Computed values

Formula & Symmetry & System & Theory & Remark & Result & measured \\
\hline
CaMnF6 & Fm-3m & (001) surface, 12.1 Å film & PBEsol+U & - & highest spin moment of any atom 2.852 μ_B & - \\
MnS$_6$F$_2$ & C2/m & isolated sheet, 2L & DFT (LDA) & not the ground state & highest spin moment of any atom 4.346 μ_B & - \\
MgMn$_2$Cl$_6$ (magnesium manganese chloride) & C2/m & - & BEEF-vdW & not the ground state & highest spin moment of any atom 4.486 μ_B & - \\
KIrF$_6$ (potassium iridium fluoride) & R-3m & (11-20)-oriented surface, 11.4 Å slab & r2SCAN+rVV10 & - & highest spin moment of any atom 1.054 μ_B & - \\
BaVSn$_2$F$_8$ (barium vanadium tin fluoride) & P-1 & (110)-oriented surface, 10.4 Å slab & DFT-HSE06 & - & highest spin moment of any atom 2.413 μ_B & - \\
Co2P2O7 & P21/c & (010) surface, 9.7 Å film & HISS & not the ground state & highest spin moment of any atom 2.717 μ_B & - \\
tavorite-type VPO$_4$F & - & - & DFT-PBEsol & - & highest spin moment of any atom 0.838 μ_B & - \\
FeVO$_4$ (iron vanadium oxide) & I-4m2 & - & MS1 & - & highest spin moment of any atom 3.954 μ_B & FeVO4 (P-1): ordered moment = 4.51 μB (for Fe, the largest of three sites, along the ellipse's major axis, at 2 K, by neutron diffraction) \\
TiVO$_4$ (titanium vanadium oxide) & P2$_1$/m & (010)-oriented surface, 11.0 Å slab & HISS & - & highest spin moment of any atom 1.529 μ_B & - \\
Ni$_2$Mo$_3$O$_8$ (nickel molybdenum oxide) & P6$_3$mc & - & r2SCAN-L & - & highest spin moment of any atom 1.611 μ_B & ordered moment = 1.1 μB (hexagonal, polar honeycomb M2Mo3O8 type, single crystal, for Ni, 2 K, single-crystal neutron diffraction) \\
Rb$_2$LiVS$_4$ (rubidium lithium vanadium sulfide) & Fddd & substitutional Ti impurity at the vanadium site, 1/4 substitution & DFT-r2SCAN & - & highest spin moment of any atom 0.156 μ_B & - \\
Cs$_4$CrSe$_2$S$_2$ & C2 & - & DFT-r2SCAN & - & highest spin moment of any atom 2.159 μ_B; enthalpy of mixing ΔH$_{mix}$ from the I-42m end members Cs$_4$CrSe$_4$ and Cs$_4$CrS$_4$ -0.067 meV/atom & - \\